Calculated properties

formula, symmetry, system, theory, remark, result, experiment
tetragonal RhPt₂Ni₂Al₅, P4/mmm, "(110)-oriented surface, 6.2 Å film", PET-OMat-S (machine-learned potential), -, surface energy 1.36 J/m², -
rhombohedral SiBiTe₃, R-3, "sheet, 1 layer", HSE06+D3, -, mean distance to the nearest neighbour 2.599 Å; height between the outermost atoms 3.969 Å; lattice constant a 7.271 Å, -
Ti3Nb2CN4, I4mm, "neutral Ti-on-Nb antisite (next to 1 C and 5 N), 50-atom cell, from the pure elements", MACE-MPA-0 (machine-learned potential), -, formation energy -1.81 eV, -
tetragonal HfMn₂Pt₉, P4/mmm, "silver dopant on a platinum site (site 4 of 4), 11.1% Ag", r2SCAN+rVV10, -, density of states within about 0.4 eV of the Fermi level 0.536 states/eV per atom; spin polarisation near the Fermi level 20.66 %; net spin moment of the cell 9.158 μB; largest spin moment on one atom 4.195 μB, -
rhombohedral NiSe, R-3m, "sheet, 4 layers", r2SCAN+D3(BJ), -, calculated band gap 0.00 eV, -
monoclinic WMoVSe₆, Cm, "sheet, 2 layers", DFT-r2SCAN, -, electron affinity 5.22 eV, -
monoclinic HgMoO₄, C2/c, -, DFT-r2SCAN, -, lattice constant a 11.37 Å; lattice constant b 6.110 Å; lattice constant c 5.142 Å, "a = 11.282, b = 6.055, c = 5.154 Å (structure determination, on the paper's own axes)"
Zr2TaFe, -, "(110) film, about 9 Å thick", DFT-PBEsol, -, density of states within about 0.2 eV of the Fermi level 0.973 states/eV per atom; spin polarisation near the Fermi level -1.99 %, -
rhombohedral AuCrTe₂, R-3m, -, AM05, -, density of states within about 0.2 eV of the Fermi level 0.168 states/eV per atom; mean Fermi velocity 3.397 10⁵ m/s; spin polarisation near the Fermi level 78.11 %; largest spin moment on one atom 3.088 μB, -
tetragonal LaIr₂Al₂, P4/nmm, "(100)-oriented surface, 8.5 Å film", DFT-HSE06, doubtful: it includes the strain energy of another functional's geometry, surface energy 1.68 J/m², -
tetragonal TaNi₉Zn₂, P4/mmm, "gallium dopant on a zinc site, 1 in 8", DFT-PBEsol, -, substitution energy -0.82 eV, -
cubic Sr₂AlNbO₆, Fm-3m, "indium dopant on a strontium site, 1 in 8", DFT-r2SCAN, -, lattice constant a 7.782 Å; mean distance from the doped site to its 12 nearest neighbours 2.759 Å; change in volume per atom -0.189 %, -
orthorhombic MgZnSi₂As₄, Ama2, -, DFT (LDA), doubtful: it includes the strain energy of another functional's geometry, formation energy -0.13 eV per atom, -
monoclinic In₃Ga₄P₅As₂, Cm, "neutral gallium on the arsenic site (next to 4 Ga), 42-atom cell", DFT-r2SCAN, -, mean outward shift of the defect site's first shell of neighbours -0.001 Å; largest shift of a host atom 0.053 Å, -
monoclinic Fe₃Ni₂Cu, C2, -, DFT-PBEsol, -, density of states within about 0.4 eV of the Fermi level 0.961 states/eV per atom; spin polarisation near the Fermi level -46.34 %; largest spin moment on one atom 2.577 μB, -
rhombohedral In₃Al₂N₄As, R3m, "(11-20)-oriented surface, 5.3 Å film", r2SCAN+SOC, -, ionization potential 5.07 eV, -
tetragonal NbVO₅, P4/nmm, "(100)-oriented surface, 6.8 Å film", DFT-HSE06, -, electron affinity 4.66 eV, -
monoclinic Zn₃Cd₅S₈, Pm, -, SevenNet-l3i5 (machine-learned potential), -, bulk modulus 59 GPa, -
rhombohedral Y₈SbTe₄Se₃, R-3m, "phosphorus dopant on a tellurium site (site 1 of 2), 1 in 8", DFT-r2SCAN, -, density of states within about 0.4 eV of the Fermi level 0.423 states/eV per atom, -
rhombohedral Fe₃CoNi₃, R3m, -, DFT-PBEsol, -, lowest optical phonon at the zone centre (negative if imaginary) 31.25 cm⁻¹, -
monoclinic AsP, C2/m, "sheet, 3 layers", mBEEF, -, electron affinity 4.38 eV, -
trigonal Sc₆Sn₂O, P-3m1, -, DFT-PBEsol, -, volume 19.2 Å³ per atom, -
orthorhombic Mn₂CoCu₃Ni₂, Fmmm, -, PET-OMat-S (machine-learned potential), -, volume 11.8 Å³ per atom, -
tetragonal Y₅PtZn₄, P4/mmm, "(110)-oriented surface, 5.0 Å film", DFT (LDA), doubtful: it includes the strain energy of another functional's geometry, surface energy 1.47 J/m², -
trigonal Hf₃PdNiAuAl₃, P3, -, r2SCAN+SOC, -, density of states within about 0.4 eV of the Fermi level 0.505 states/eV per atom, -
GeBi4Te7, P-3m1, -, rVV10, -, calculated widest gap near the Fermi level 0.388 eV; calculated gap between filled and empty levels 0.388 eV, band gap = 0.21 eV (electrical resistivity)
Ta2VFe3, R-3m, "neutral Ta-on-V antisite, 24-atom cell", optPBE-vdW, -, density of states within about 0.4 eV of the Fermi level 1.243 states/eV per atom; spin polarisation near the Fermi level -13.31 %; net spin moment of the cell 11.58 μB; largest spin moment on one atom 1.119 μB, -
trigonal AgAl₅, P-3m1, "(10-10)-oriented surface, 7.4 Å film", DFT-HSE06, doubtful: it includes the strain energy of another functional's geometry, surface energy 0.88 J/m², -
tetragonal YScAuAg, P4mm, "(110)-oriented surface, 7.3 Å film", TM, -, density of states within about 0.2 eV of the Fermi level 0.994 states/eV per atom, -
trigonal Ba₃MnSb₂O₉, P-3m1, "bismuth dopant on an antimony site, 1 in 4", DFT-PBEsol, -, substitution energy 0.63 eV, -
tetragonal Zn₂GeTe₄, I-42m, "(101)-oriented surface, 5.3 Å film", HSEsol, doubtful: it includes the strain energy of another functional's geometry, surface energy 0.25 J/m², -
cubic HfPdCuGa, F-43m, "zirconium dopant on a hafnium site, 1 in 8", PET-OMat-S (machine-learned potential), -, substitution energy -0.10 eV, -